Computed values

formula & space group & case & method & remark & result & lab value \\
\hline
HgCdSeTe & Pmm2 & - & Stillinger-Weber (force field) & without LO-TO splitting & highest optical phonon frequency at Γ 232 cm⁻¹ & - \\
ZrPdS$_4$ & P2/m & - & r²SCAN+rVV10 & - & bulk modulus B$_0$ 38 GPa & - \\
YCd$_2$ & P6/mmm & under biaxial strain of +1.5% in the (11-20) plane & PET-MAD-S 1.6 (machine-learned potential) & - & strain energy E$_s$ 3.443 meV/atom; direction-averaged in-plane stress σ$_{ip}$ (positive for tension) 1.470 GPa & - \\
wurtzite LiBr & P6$_3$mc & - & PET-OMAD-S+D3(BJ) (machine-learned potential) & - & G$_H$ 4.83 GPa; VRH-averaged elastic modulus E 13.55 GPa; total energy with respect to the NaCl-type structure 56.74 meV/atom; isotropic Poisson ratio (VRH) 0.403; aggregate compressional wave velocity V$_P$ 3.090 km s⁻¹; shear sound speed (polycrystalline) 1.246 km s⁻¹ & LiBr (Fm-3m): transverse speed of sound = 2.072 km/s (isotropic speed); LiBr (NaCl structure, Fm-3m): Young's modulus = 37.67 GPa (polycrystal, 298 K, Voigt-Reuss-Hill average of single-crystal constants, from single-crystal elastic constants), longitudinal speed of sound = 3.622 km/s (polycrystal, derived from elastic constants and density, VRH average); LiBr (rock salt, Fm-3m): shear modulus = 14.7 GPa (300 K, Hill average of single-crystal elastic constants, ultrasonic pulse), Poisson's ratio = 0.253 (295 K, Hill average of single-crystal elastic constants, ultrasonic pulse) \\
LaTaO$_2$Te$_2$ & R-3m & - & PBEsol & - & mass density 8.555 g/cm^3; nearest-neighbor distance averaged over all atoms 2.576 Å; a-axis length 3.544 Å; lattice constant c 32.50 Å; Te-site bond length averaged over the 7 nearest neighbours 3.154 Å & - \\
Ga$_2$AlP$_3$ & I-4m2 & - & RPBE & - & calculated direct gap E$_g$,dir 1.735 eV & - \\
Ga$_3$Sb$_2$P$_5$ & R3m & - & PBE & doubtful: the gap is so narrow that the bands may be inverted & harmonic mean of the directional hole effective masses 0.249 mₑ & - \\
In5AlN6 & P31m & - & LDA & - & average electron effective mass 0.06 mₑ & - \\
chalcopyrite CdGeAs2 & I-42d & - & r²SCAN & - & melting temperature T$_m$ 956.6 K & melting point = 938 K (chalcopyrite) \\
Ge$_3$Si$_3$C$_2$ & P3m1 & - & PBEsol & - & E$_{form}$ 0.43 eV atom⁻¹ & - \\
PbBi2Se4 & - & sheet, +1% uniaxial strain in its plane, at right angles to a shortest lattice vector & PBE & - & IP 5.96 eV & - \\
PtSe2 & - & sheet & PBE & - & calculated direct gap E$_g$,dir 1.504 eV & - \\